Computed values

formula  symmetry  system  functional  remark  CBM depth below vacuum [eV]  measured
Sr2PbSnO6 (010) surface  #14  5.9 Å film  HSE06  -  3.46  -
BiInS3  Pnma  (001) surface, 19.5 Å film  r²SCAN+SOC  -  4.60  -
ScAgSnS3 (010) surface  #63  6.8 Å film  GAM  -  3.37  -
LiLuSTe (11-20) surface  #156  12.2 Å film  PBEsol  -  3.24  -
CdZnS2 (110) surface  #122  6.0 Å film  PBEsol  -  3.92  -
RbKSb2S4 (100) surface  #5  7.6 Å film  HSE06  -  2.02  -
NiGeO3 (11-20) surface  #148  7.4 Å film  r2SCAN  -  5.17  -
ZnPbF6 (10-10) surface  #148  7.6 Å film  sX-LDA  -  8.27  -
KBH4 (001) surface  #137  9.8 Å film  PBEsol+D3(BJ)  -  0.71  -
ScOI  -  2D slab  optB88-vdW  -  4.03  -
In5N2As2Sb  R3m  (11-20) surface, 4.0 Å film  HSE06  -  3.54  -
Mg8SiSn3 (111) surface  #221  3.8 Å film  r2SCAN  -  2.94  -
Pb5SSe4 (110) surface  #87  13.6 Å film  rSCAN  -  3.62  -
Ge2SnF8  #12  2D slab, 2 layers  vdW-DF3-opt2  -  3.87  -
CdI2-type VBr2  P-3m1  sheet, 1 layer  rVV10  not the ground state  3.42  -
SrMn2F6 (10-11) surface  #162  14.0 Å film  r2SCAN  -  2.24  -
Rb4KF5 (100) surface  #139  3.9 Å film  HISS+SOC  -  0.63  -
CdZn3Se2Te2 (11-20) surface  #156  6.3 Å film  rMS-RPBEl  -  3.36  -
scheelite-type LuVO4 (101) surface  -  4.5 Å film  HISS  -  2.82  -
BeO (0001) surface  #176  8.3 Å film  HSE06  -  1.10  BeO (P63mc): electron affinity = 1.5 eV
FrK2NbO4  I-42m  (100) surface, 6.5 Å film  HSE06  -  1.54  -
VSnPt2Se8  #12  2D slab, 2 layers  HSE06  -  4.91  -
Ag2ClBr (100) surface  #42  11.2 Å film  LDA  -  4.89  -
MgCd2S3 (10-10) surface  #164  6.5 Å film  PBEsol  -  3.98  -
MgCdTe2 (010) surface  #8  4.6 Å film  BLYP  -  2.67  -
InGa3PSb3 (010) surface  #1  4.3 Å film  HSE06  -  3.57  -
B2NP  Pmn21  (100) surface, 7.2 Å film  HISS  -  3.58  -
BaCaGe  Pnma  (100) surface, 4.2 Å film  HSE06  -  1.94  -
W2S3Te  C2/m  sheet, 3 layers  r²SCAN+SOC  doubtful  4.51  -
CaPb2Te3 (10-10) surface  #164  11.8 Å film  HISS  -  3.93  -
GaAl3N3As (11-20) surface  #156  6.5 Å film  HSE03+SOC  -  3.49  -
ZnO (11-20) surface  #160  9.7 Å film  HISS  -  3.75  ZnO (P63mc): electron affinity = 4.38 eV ((11-20) face)